Relaxed structures from a DFT study of Ca on Dy's site in Dy2O3 (Ia-3)

They can include metastable forms and reference structures, such as a clean host or a free molecule. Learned potentials proposed many of the starting structures, and made any amorphous part.

A periodic cell (CaDy31O48, charge +1), relaxed in r2SCAN with forces of up to 0.10 eV/Å left:
80
Lattice="0 0 -10.5989 0 10.5989 0 10.5989 0 0" pbc="T T T"
Dy 5.273 5.318 -10.592
Dy 7.934 7.64 -10.57
Dy 2.651 8.272 -10.58
Dy 5.326 10.58 -10.591
O 3.845 1.352 -9.556
O 6.749 3.948 -9.558
O 10.066 2.159 -9.508
O 0.51 3.262 -9.515
O 1.491 6.547 -9.533
O 9.058 9.27 -9.472
O 6.33 6.796 -9.211
O 4.293 9.103 -9.212
O 6.81 1.1 -9.113
O 3.802 4.205 -9.105
O 9.215 6.343 -9.111
O 1.415 9.459 -9.049
Dy 5.298 2.645 -8.295
Dy 10.59 7.958 -8.275
Dy 7.6 5.304 -7.944
Dy 2.391 5.394 -7.856
Dy 8.2 10.486 -7.86
Dy 2.991 10.572 -7.949
Dy 5.302 7.949 -7.595
Dy 10.596 2.652 -7.395
O 1.38 1.025 -6.763
O 3.936 6.361 -6.779
O 6.659 9.53 -6.77
O 4.272 1.486 -6.67
O 6.33 3.81 -6.672
O 9.215 4.278 -6.75
O 1.065 6.82 -6.64
O 9.531 9.064 -6.627
O 9.081 1.356 -6.416
O 1.518 3.945 -6.408
O 6.792 6.665 -6.33
O 3.81 9.224 -6.332
Dy 2.673 2.291 -5.29
Dy 7.923 2.997 -5.285
Dy 5.303 5.3 -5.276
Dy 10.59 5.334 -5.264
Dy 2.651 7.636 -5.26
Dy 0.005 10.565 -5.272
Dy 5.288 10.593 -5.271
Dy 7.943 8.261 -5.248
O 6.799 1.369 -4.257
O 3.789 3.932 -4.256
O 1.48 9.225 -4.267
O 9.109 6.67 -4.244
O 1.028 1.499 -3.955
O 9.556 3.804 -3.941
O 4.256 6.799 -3.915
O 6.34 9.098 -3.913
O 3.928 1.043 -3.812
O 6.662 4.25 -3.81
O 1.371 6.348 -3.782
O 9.228 9.552 -3.778
Dy 5.289 2.645 -3.002
Dy 0.014 7.963 -2.966
Dy 8.257 5.316 -2.665
Dy 7.624 0.013 -2.634
Dy 2.982 5.307 -2.637
Dy 2.327 10.574 -2.643
Dy 0.003 2.633 -2.3
Dy 5.299 7.954 -2.293
O 9.184 1.111 -1.499
O 6.654 6.343 -1.471
O 3.954 9.561 -1.464
O 6.321 1.52 -1.373
O 4.26 3.789 -1.376
O 1.379 4.272 -1.447
O 9.527 6.816 -1.364
O 1.126 9.034 -1.396
O 1.572 1.378 -1.15
O 9.06 3.98 -1.101
O 3.798 6.665 -1.04
O 6.809 9.235 -1.043
Dy 7.907 2.387 -0.097
Dy 2.694 2.906 -0.092
Dy 10.524 5.351 -0.073
Ca 0.069 10.56 -0.056

A periodic cell (CaDy63O96, charge +1), relaxed in r2SCAN:
160
Lattice="-10.5989 -10.5989 0 -10.5989 0 -10.5989 0 -10.5989 -10.5989" pbc="T T T"
O -12.143 -11.915 -20.082
O -14.872 -14.408 -19.824
O -17.41 -16.986 -19.721
Dy -13.598 -15.904 -18.553
Dy -12.983 -10.708 -18.465
Dy -15.895 -13.255 -18.205
Dy -10.598 -7.949 -17.982
O -17.261 -14.841 -17.387
O -14.537 -11.67 -17.384
O -16.945 -19.707 -17.26
O -14.875 -17.393 -17.275
O -9.224 -9.573 -17.34
O -11.659 -12.119 -17.223
O -19.676 -17.258 -17.006
O -12.109 -9.24 -17.007
O -14.407 -14.533 -16.937
Dy -13.25 -18.219 -15.912
Dy -15.886 -15.906 -15.877
Dy -18.548 -13.562 -15.861
Dy -13.251 -12.938 -15.857
Dy -15.914 -10.6 -15.877
Dy -10.588 -10.642 -15.863
Dy -7.922 -8.314 -15.874
O -14.41 -19.826 -14.852
O -17.409 -17.266 -14.858
O -12.083 -14.527 -14.856
O -14.388 -9.236 -14.862
O -9.101 -11.979 -14.841
O -11.652 -17.397 -14.55
O -16.941 -14.399 -14.522
O -14.853 -12.099 -14.519
O -9.561 -9.111 -14.517
O -11.632 -6.799 -14.522
O -14.539 -16.95 -14.411
O -9.227 -14.866 -14.403
O -19.826 -14.845 -14.386
O -11.966 -11.656 -14.379
O -6.679 -9.56 -14.396
Dy -15.911 -18.549 -13.597
Dy -10.584 -13.259 -13.59
Dy -12.934 -15.889 -13.292
Dy -2.977 -10.592 -13.252
Dy -18.209 -15.894 -13.232
Dy -13.588 -10.601 -13.235
Dy -8.286 -10.607 -13.226
Dy -12.913 -5.297 -13.225
Dy -10.593 -18.567 -12.923
Dy -5.293 -13.251 -12.907
Dy -15.903 -13.246 -12.897
Dy -10.598 -7.954 -12.89
O -12.013 -20.083 -12.116
O -9.221 -16.924 -12.056
O -14.529 -14.851 -12.095
O -17.245 -11.636 -12.095
O -6.665 -11.648 -12.067
O -11.969 -9.563 -12.081
O -9.223 -6.354 -12.087
O -11.653 -14.396 -11.977
O -20.079 -12.147 -12.014
O -9.541 -12.121 -11.96
O -14.85 -9.103 -11.973
O -4.279 -9.084 -11.975
O -6.342 -6.793 -11.97
O -11.659 -3.796 -11.961
O -12.13 -17.221 -11.714
O -3.798 -11.968 -11.652
O -17.392 -14.528 -11.638
O -6.8 -14.534 -11.647
O -14.393 -11.972 -11.638
O -9.096 -9.242 -11.628
O -12.101 -6.675 -11.636
Dy -7.913 -18.29 -10.703
Dy -10.671 -15.858 -10.685
Ca -21.132 -10.624 -10.664
Dy -2.681 -8.219 -10.708
Dy -5.316 -15.898 -10.601
Dy -13.269 -13.587 -10.594
Dy -18.554 -12.903 -10.589
Dy -7.942 -12.93 -10.593
Dy -15.894 -10.611 -10.592
Dy -10.6 -10.613 -10.589
Dy -5.273 -10.609 -10.601
Dy -13.257 -8.292 -10.591
Dy -7.939 -7.616 -10.592
Dy -10.598 -5.295 -10.59
Dy -5.31 -5.288 -10.593
Dy -13.241 -2.97 -10.581
O -17.399 -9.244 -9.561
O -6.745 -9.236 -9.552
O -14.45 -6.675 -9.551
O -3.8 -6.653 -9.568
O -9.108 -3.94 -9.556
O -11.127 -19.039 -9.506
O -10.079 -17.937 -9.502
O -9.101 -14.645 -9.54
O -12.09 -11.987 -9.548
O -14.847 -14.402 -9.217
O -16.919 -12.091 -9.216
O -6.327 -12.104 -9.227
O -11.645 -9.116 -9.231
O -9.549 -6.804 -9.231
O -11.968 -14.872 -9.112
O -9.215 -11.695 -9.099
O -14.534 -9.545 -9.088
O -3.774 -9.509 -9.132
O -6.661 -6.359 -9.092
O -11.982 -4.245 -9.106
O -9.195 -1.091 -9.057
Dy -10.608 -13.264 -8.283
Dy -15.927 -7.961 -8.291
Dy -5.269 -7.947 -8.3
Dy -10.594 -2.631 -8.292
Dy -12.912 -10.605 -7.95
Dy -7.597 -10.604 -7.953
Dy -8.292 -5.301 -7.954
Dy -8.212 -15.812 -7.862
Dy -18.214 -10.624 -7.949
Dy -2.99 -5.296 -7.945
Dy -10.599 -7.955 -7.618
Dy -5.298 -2.649 -7.6
O -14.525 -11.646 -6.788
O -9.22 -9.56 -6.821
O -11.979 -6.352 -6.811
O -6.671 -4.259 -6.793
O -11.649 -12.114 -6.681
O -6.321 -9.114 -6.684
O -4.247 -6.794 -6.673
O -1.373 -6.321 -6.742
O -9.553 -3.803 -6.673
O -9.535 -14.386 -6.647
O -12.1 -9.234 -6.356
O -9.105 -6.675 -6.352
O -6.787 -11.975 -6.345
O -3.8 -3.932 -6.34
O -6.794 -1.38 -6.335
Dy -13.251 -12.908 -5.295
Dy -10.6 -10.599 -5.313
Dy -7.949 -8.292 -5.316
Dy -2.674 -7.591 -5.276
Dy -10.598 -5.311 -5.315
Dy -5.306 -5.296 -5.301
Dy -0.011 -5.257 -5.255
Dy -7.947 -3.001 -5.306
Dy -5.293 -0.012 -5.297
O -9.119 -11.972 -4.285
O -6.795 -6.676 -4.256
O -1.502 -3.933 -4.245
O -9.561 -9.1 -3.97
O -6.344 -3.809 -3.924
O -4.257 -1.503 -3.926
O -11.971 -11.638 -3.807
O -6.661 -9.555 -3.822
O -3.923 -6.349 -3.803
Dy -10.598 -13.231 -2.971
Dy -5.296 -7.959 -3.001
Dy -8.276 -10.623 -2.67
Dy -7.61 -5.3 -2.658
O -3.94 -4.263 -1.476
O -6.338 -6.817 -1.383
O -9.029 -9.211 -1.175

A periodic cell (CaDy31O48, charge +1), relaxed in HSE06 with forces of up to 0.55 eV/Å left:
80
Lattice="0 0 -10.5989 0 10.5989 0 10.5989 0 0" pbc="T T T"
Dy 5.268 5.315 -10.585
Dy 7.941 7.648 -10.569
Dy 2.643 8.274 -10.577
Dy 5.328 10.585 -10.586
O 3.839 1.353 -9.552
O 6.757 3.947 -9.559
O 10.078 2.154 -9.513
O 0.509 3.247 -9.514
O 1.492 6.546 -9.537
O 9.073 9.289 -9.491
O 6.332 6.799 -9.213
O 4.29 9.101 -9.214
O 6.809 1.104 -9.112
O 3.801 4.198 -9.104
O 9.221 6.343 -9.107
O 1.403 9.481 -9.059
Dy 5.3 2.645 -8.292
Dy 10.594 7.964 -8.284
Dy 2.986 10.574 -7.95
Dy 7.603 5.304 -7.944
Dy 2.385 5.387 -7.868
Dy 8.211 10.496 -7.877
Dy 5.302 7.95 -7.595
Dy 10.597 2.649 -7.391
O 1.377 1.026 -6.767
O 9.22 4.277 -6.756
O 3.935 6.356 -6.785
O 6.663 9.538 -6.779
O 4.271 1.488 -6.669
O 6.33 3.809 -6.67
O 1.062 6.82 -6.646
O 9.532 9.066 -6.634
O 9.079 1.358 -6.419
O 1.519 3.942 -6.413
O 6.795 6.665 -6.332
O 3.808 9.225 -6.333
Dy 2.672 2.292 -5.288
Dy 7.924 2.997 -5.286
Dy 5.305 5.303 -5.274
Dy 10.593 5.332 -5.266
Dy 2.651 7.635 -5.263
Dy 7.942 8.262 -5.251
Dy 0.002 10.566 -5.276
Dy 5.287 10.592 -5.272
O 6.803 1.365 -4.256
O 3.784 3.936 -4.256
O 1.479 9.226 -4.266
O 9.11 6.67 -4.246
O 1.027 1.501 -3.956
O 9.558 3.799 -3.94
O 4.254 6.8 -3.916
O 6.34 9.098 -3.915
O 3.926 1.041 -3.807
O 6.66 4.248 -3.805
O 1.368 6.348 -3.78
O 9.229 9.553 -3.78
Dy 5.287 2.643 -3.002
Dy 0.01 7.964 -2.96
Dy 8.253 5.321 -2.668
Dy 7.629 0.01 -2.63
Dy 2.979 5.307 -2.633
Dy 2.324 10.57 -2.641
Dy 0.003 2.627 -2.297
Dy 5.299 7.954 -2.294
O 9.195 1.097 -1.484
O 6.653 6.343 -1.467
O 3.953 9.561 -1.461
O 6.324 1.523 -1.37
O 4.258 3.786 -1.372
O 1.376 4.267 -1.446
O 9.528 6.814 -1.36
O 1.111 9.042 -1.384
O 1.566 1.366 -1.139
O 9.057 3.978 -1.101
O 3.794 6.667 -1.036
O 6.807 9.236 -1.042
Dy 7.916 2.378 -0.086
Dy 2.687 2.906 -0.086
Dy 10.529 5.348 -0.069
Ca 0.067 10.564 -0.054

A periodic cell (CaDy31O48, charge +1), relaxed in DD-RSH-CAM with forces of up to 0.10 eV/Å left:
80
Lattice="0 0 -10.5989 0 10.5989 0 10.5989 0 0" pbc="T T T"
Dy 5.272 5.313 -10.59
Dy 7.938 7.645 -10.577
Dy 2.646 8.278 -10.584
Dy 5.325 10.586 -10.589
O 6.758 3.947 -9.553
O 3.843 1.355 -9.55
O 10.107 2.165 -9.537
O 0.5 3.235 -9.525
O 1.49 6.55 -9.533
O 9.073 9.292 -9.489
O 6.334 6.798 -9.213
O 4.285 9.104 -9.214
O 6.806 1.099 -9.111
O 3.799 4.205 -9.105
O 9.218 6.352 -9.107
O 1.407 9.481 -9.065
Dy 5.299 2.648 -8.291
Dy 10.595 7.965 -8.284
Dy 2.988 10.578 -7.95
Dy 7.601 5.308 -7.943
Dy 2.39 5.397 -7.86
Dy 8.209 10.489 -7.87
Dy 5.299 7.951 -7.597
Dy 0.001 2.65 -7.401
O 1.379 1.029 -6.762
O 9.219 4.274 -6.759
O 3.937 6.362 -6.777
O 6.66 9.532 -6.774
O 4.27 1.489 -6.669
O 6.33 3.812 -6.671
O 1.064 6.822 -6.642
O 9.533 9.067 -6.634
O 9.083 1.357 -6.425
O 1.516 3.944 -6.418
O 6.79 6.668 -6.33
O 3.809 9.224 -6.331
Dy 2.674 2.294 -5.285
Dy 7.923 2.995 -5.288
Dy 5.303 5.303 -5.273
Dy 10.59 5.333 -5.267
Dy 2.653 7.635 -5.258
Dy 7.939 8.264 -5.251
Dy 0.004 10.566 -5.275
Dy 5.289 10.593 -5.271
O 6.806 1.366 -4.251
O 3.786 3.934 -4.253
O 1.48 9.225 -4.26
O 9.108 6.671 -4.242
O 1.028 1.503 -3.953
O 9.554 3.795 -3.942
O 4.253 6.796 -3.913
O 6.341 9.099 -3.913
O 3.928 1.047 -3.808
O 6.661 4.246 -3.809
O 1.368 6.346 -3.782
O 9.227 9.553 -3.786
Dy 5.292 2.644 -2.998
Dy 0.009 7.964 -2.963
Dy 8.254 5.316 -2.669
Dy 7.627 0.006 -2.626
Dy 2.98 5.304 -2.632
Dy 2.321 10.575 -2.642
Dy 0 2.626 -2.29
Dy 5.297 7.952 -2.292
O 9.195 1.088 -1.471
O 6.656 6.345 -1.471
O 3.948 9.559 -1.465
O 6.329 1.519 -1.37
O 4.255 3.786 -1.373
O 1.374 4.266 -1.44
O 9.524 6.81 -1.363
O 1.111 9.042 -1.388
O 1.56 1.366 -1.138
O 9.058 3.974 -1.106
O 3.799 6.665 -1.039
O 6.8 9.233 -1.043
Dy 7.92 2.374 -0.083
Dy 2.682 2.904 -0.082
Dy 10.523 5.346 -0.07
Ca 0.073 10.56 -0.056
